{"compound": "C40 TaSi2", "system": "(10-10) face", "method": "r²SCAN", "E_vac − EF [eV]": 4.02, "measured": "TaSi2 (P6422): work function = 4.75 eV"}
{"compound": "Sr7LaFeNb15O48", "space_group": "P1, #1", "method": "r²SCAN", "ρ_calc [g/cm^3]": 5.21, "energy relative to competing phases [meV/atom]": 13, "cohesive energy (E_coh) [eV/atom]": 6.60}
{"compound": "CaY2HfSe6", "space_group": "Fdd2, #43", "method": "r²SCAN+rVV10", "E_form [eV/atom]": -1.98}
{"compound": "Mn10RhPd33I2", "space_group": "Amm2, #38", "method": "r²SCAN", "mean atomic volume [Å³/atom]": 15.8}
{"compound": "Na12(CN2)5", "space_group": "C2/m, #12", "method": "HSE06", "calculated bandgap energy [eV]": 0.85}
{"compound": "MnNiP", "space_group": "Pnma, #62", "method": "r²SCAN", "total magnetic moment per atom [μ_B/atom]": 0.00}
{"compound": "Ga4As2O9", "space_group": "Pmc2_1, #26", "method": "r²SCAN", "ρ_calc [g/cm^3]": 5.20, "energy relative to competing phases [meV/atom]": 36, "cohesive energy (E_coh) [eV/atom]": 4.62}
{"compound": "Ce3CdAlS7", "space_group": "P6_3, #173", "system": "(10-10) face", "method": "r²SCAN", "r2SCAN molecular adsorption energy of CH4 [eV]": -0.19}
{"compound": "Ta3O7Br", "space_group": "Cmcm, #63", "method": "r²SCAN", "total magnetic moment per atom [μ_B/atom]": 0.00}
{"compound": "Ba2BiRhO5", "space_group": "Cmcm, #63", "method": "r²SCAN+rVV10", "total magnetic moment per atom [μ_B/atom]": 0.00}
{"compound": "MgCrO4", "space_group": "C2/m", "method": "r²SCAN+rVV10", "total magnetic moment per atom [μ_B/atom]": 0.00}
{"compound": "Sb2(TeO6)(SO4)2", "space_group": "R-3, #148", "method": "r²SCAN", "calculated bandgap energy [eV]": 2.75}
{"compound": "Hf5CuSn3", "space_group": "P6_3/mcm, #193", "system": "(0001) face", "method": "r²SCAN", "E_vac − EF [eV]": 3.56}
{"compound": "PaB2C", "space_group": "I4_1/amd, #141", "method": "r²SCAN", "bulk modulus K [GPa]": 217}
{"compound": "TaGa", "space_group": "Cmcm, #63", "system": "(1 1 1) face", "method": "r²SCAN", "E_vac − EF [eV]": 4.76}
{"compound": "Zr(CO3)(OH)2", "space_group": "P21", "method": "r²SCAN+rVV10", "E_form [eV/atom]": -2.05}
{"compound": "Ca12Si3O16(OH)4", "space_group": "P-4, #81", "method": "PBEsol", "mean atomic volume [Å³/atom]": 12.0}
{"compound": "LiTlBa2Mg4Cr2O8(PO4)4", "space_group": "R3, #146", "method": "r²SCAN", "ρ_calc [g/cm^3]": 4.17, "energy relative to competing phases [meV/atom]": 59, "cohesive energy (E_coh) [eV/atom]": 5.24}
{"compound": "Hf4Au2Zn", "space_group": "Cmmm, #65", "method": "r²SCAN", "ρ_calc [g/cm^3]": 14.64, "energy relative to competing phases [meV/atom]": 151, "cohesive energy (E_coh) [eV/atom]": 5.15, "DOS at EF [per eV per atom]": 0.93}
{"compound": "inverse trirutile Cr2WO6", "method": "HSE06", "E_form [eV/atom]": -2.25}
{"compound": "CsB4C2N3", "space_group": "C2/c, #15", "method": "r²SCAN", "shear elastic modulus [GPa]": 51, "E [GPa]": 127}
{"compound": "NaZrTi4NbSi10As2", "space_group": "Pmm2, #25", "method": "r²SCAN", "E_form [eV/atom]": -0.60}
{"compound": "ErScNi", "space_group": "Pm", "system": "(101) surface, no spin", "method": "r²SCAN", "surface energy γ [J/m^2]": 1.27}
{"compound": "K2ZnZrSe3S", "space_group": "Pm, #6", "method": "r²SCAN", "ρ_calc [g/cm^3]": 4.05, "energy relative to competing phases [meV/atom]": 29, "cohesive energy (E_coh) [eV/atom]": 3.84}